Task: estimate the HSE06 result for monoclinic PbTi₂O₆ (C2/m, No. 12).
Answer: theoretical electronic band gap 2.2 eV

Q: What does HSE06 give for Nd3GaO6 (Cmc21)?
A: The volume per atom is 15 Å3/atom.
In experiments on it, the volume is 14.77 Å³/atom (diffraction).

Q: What does r2SCAN+rVV10 give for tetragonal GaSnBi (I4mm, No. 107)?
A: The volume per atom is 25 Å3/atom.

Task: estimate the G0W0 from r2SCAN (with r2SCAN's spin-orbit coupling added) result for HfGeO4 (I41/a).
Answer: theoretical minimum direct band gap (G0W0+SOC) 7.01 eV and theoretical offset of the smallest direct gap above the band gap in G0W0 with SOC 0.14 eV

Q: What does r2SCAN+rVV10 give for rhombohedral AgRhS₂ (R3̄m, No. 166)?
A: The theoretical direct band gap is 1.17 eV.

Task: estimate the r2SCAN result for tetragonal ZrSiS (P4/nmm, No. 129).
Answer: magnetic moment per atom 0.0 μ_B/atom

Q: What does r2SCAN+rVV10 give for cubic Rb₃BiO₃ (P2₁3, No. 198)?
A: The E_f is -1.5 eV per atom.

Task: estimate the r2SCAN result for α-Bi₂Ti₄O₁₁.
Answer: ion-clamped dielectric constant (r²SCAN) 6.02

Task: estimate the r2SCAN+U result for double perovskite Ca₂FeMoO₆.
Answer: maximum on-site magnetic moment 3.45 Bohr magnetons, net magnetization 0.00 T and E(lowest non-FM order) − E(FM) -8 meV per magnetic atom
Measurements on it find an ordered moment of 4 μB (for Fe, neutron diffraction) and a saturation moment per atom of 0.37 μB (monoclinic double perovskite, ceramic, SQUID magnetometry).

Task: estimate the r2SCAN, from the optical spectrum result for Sr2Ta5O9 (P4/mmm).
Answer: free-carrier plasma frequency ωp 3.18 eV

Task: estimate the r2SCAN result for a (102̄)-oriented surface of monoclinic LiGd₂RuO₆ (P2₁/c, No. 14).
Answer: surface energy σ 1.2 J/m^2

Q: What does r2SCAN give for a (101̄0)-oriented surface of trigonal Mg₂SiO₄ (P3̄m1, No. 164)?
A: The surface energy σ is 1.6 J/m^2.

Q: What does the Bethe-Salpeter equation for an X-ray absorption spectrum (on r2SCAN's bands) give for tetragonal K₂CuCl₅ (I4mm, No. 107) (remark: at one of Cl's 2 sites)?
A: The Bethe–Salpeter Cl 1s photoabsorption cross section at the lowest-energy peak is 0.15 Mb.

Task: estimate the r2SCAN+rVV10 result for orthorhombic Cu₅Si₂ (Cmcm, No. 63).
Answer: volume per atom 12 Å3/atom

Task: estimate the r2SCAN result for tetragonal CaGdAlO₄ (I4mm, No. 107).
Answer: bulk modulus B0 179 GPa

Q: What does r2SCAN give for Y3RuCu2 (P4/mmm)?
A: The volume per atom is 20 Å3/atom.

Q: What does r2SCAN+rVV10 give for a (100)-oriented surface of tetragonal KBaCu₂Te₄ (I4mm, No. 107)?
A: The surface energy σ is 0.5 J/m^2.

Q: What does r2SCAN give for orthorhombic Sc₁₁Cu₄Al₉ (Cmmm, No. 65)?
A: The bulk modulus B0 is 88 GPa.

Task: estimate the r2SCAN+U result for triclinic CaV₃O₈ (P1̄, No. 2).
Answer: crystal density 3.54 g/cm^3 and energy relative to competing phases 16 meV per atom

Task: estimate the G0W0 from r2SCAN (with r2SCAN's spin-orbit coupling added) result for BaBi2Ta2O9 (I4/mmm).
Answer: theoretical minimum direct band gap (G0W0+SOC) 3.46 eV and theoretical offset of the smallest direct gap above the band gap in G0W0 with SOC 0.31 eV

Q: What does r2SCAN+rVV10 give for orthorhombic BaMg₂Se₃ (Immm, No. 71)?
A: The magnetic moment per atom is 0.0 μ_B/atom.

Task: estimate the r2SCAN result for CaPt2Au4 (I4/mmm).
Answer: magnetic moment per atom 0.0 μ_B/atom

Q: What does HSE06 give for AgZnGaTe3 (Cm)?
A: The κL along a at 300 K (HSE06, BTE) is 3.02 W m⁻¹ K⁻¹, the b-axis lattice thermal conductivity at 300 K (HSE06, phonon BTE) is 3.65 W m⁻¹ K⁻¹, the phonon thermal conductivity along c at 300 K from Boltzmann transport calculations with the HSE06 hybrid functional is 2.84 W m⁻¹ K⁻¹, the HSE06 BTE mean free path Λ50 at 50% thermal conductivity accumulation at 300 K is 117.2 nm, the direction-averaged LTC in the isotopically pure limit at 300 K (phonon BTE at the HSE06 level) is 3.23 W m⁻¹ K⁻¹ and the fractional four-phonon scattering rate Γ4/Γ_tot of heat-carrying phonons at 300 K from the HSE06 Boltzmann transport equation (BTE) is 20.6 %.

Task: estimate the r2SCAN result for fresnoite-type K₂V₃O₈ (remark: without LO-TO splitting).
Answer: ω_max(Γ) 1011 cm^-1
As measured, K2V3O8 (P4bm) has a highest zone-centre phonon of 972 cm⁻¹ (fresnoite, single crystal, polarised Raman scattering).